Computed values

We ran Meep, on r2SCAN on Bi3Rh3O11 in P-3m1 and found that its extinction ratio of the wire-grid polariser at a wavelength of 248 nm is 40.6 dB and its pass-axis transmittance of the wire grid at 248 nm is 42 %.
When ordered Ge0.25Si0.75 in Pna21 is calculated with DD-r2SCANH with spin-orbit coupling, the calculated VBM–CBM gap is 0.9 eV.
When GaAlS2 in R3m is calculated with DD-RSH-CAM with spin-orbit coupling, the calculated VBM–CBM gap is 2.5 eV.
We ran phonons alone in r2SCAN, at 300 K on Mg2Cu3Ga in R-3m (spin-orbit: if heavy) and found that its electron-phonon resistivity ρe-ph at T = 300 K is 6.25 uOhm cm and its electronic mean free path ℓ at T = 300 K from r²SCAN, with any spin–orbit coupling correction included is 21.5 nm.
We ran LDA on Ba8Fe7GaSi4O28 in P2 (compare: mixture) and found that its LDA-calculated energy gap is 0.34 eV.
When CuIn5S8 in F-43m is calculated with HSE06, the calculated VBM–CBM gap is 1.1 eV. As measured, CuIn5S8 (alloy, Fd-3m) has a band gap of 1.28 eV (300 K, photoresponse edge of a surface barrier).
We ran HSE06 on Pt2TiO6 in P42/mnm and found that its magnetic moment per atom is 0.0 μ_B/atom.
We ran r2SCAN on BiSb3 in R3m and found that its shear modulus μ is 21 GPa and its Young's modulus (Y) is 52 GPa.
When RbSbF4 in Ama2 is calculated with a switching path (energies and Berry phases in r2SCAN), the intrinsic coercive field is 28.1 MV/cm.
When LuS2 in P4/nmm is calculated with r2SCAN+rVV10, the ρ_calc is 7.12 g/cm³, the energy relative to competing phases is 87 meV/atom, the cohesive energy per atom is 5.42 eV/atom and the density of states at the Fermi level is 0.13 per eV per atom.
When CuCd2GaS4 in Cm is calculated with HSE06 with spin-orbit coupling where it matters, over all directions, the me* is 0.20 m0.
When Cu2Se in P-1 is calculated with HSE06, the calculated VBM–CBM gap is 0.7 eV. When Cu2Se (phase not stated) is measured, the band gap is 1.2 eV.
We ran r2SCAN on HfTi2Nb4Mo in C2/m and found that its ρ_calc is 8.59 g/cm³, its energy relative to competing phases is 42 meV/atom, its cohesive energy per atom is 5.88 eV/atom and its density of states at the Fermi level is 1.15 per eV per atom.
We ran r2SCAN+U on Ti6O11 in P1 and found that its minimum optical vibrational frequency is 110 cm⁻¹.
We ran r2SCAN on ZnBe31O32(110) surface in P-43m and found that its E_surf is 1.6 J m⁻².
We ran r2SCAN+rVV10 on Y4BiMgSe4(100) surface in I4/m and found that its work function Φ is 3.0 eV.